According to r²SCAN, Li5Ir2AlSi2 (space group R3m) has a heat of formation of -0.53 eV per atom.

At the vdW-DF3-opt2 level, TiSCl (space group Pmmn) shows a heat of formation of -1.68 eV per atom.

According to GGA-PBE, HfIrAs (space group No. 186) has a heat of formation of -0.69 eV per atom.

According to r²SCAN+rVV10, YF3 (space group R-3c) has a heat of formation of -4.35 eV per atom. Experimentally, YF3 (Pnma) has a formation enthalpy of -1718 kJ/mol, or -4.452 eV per atom (at 298 K).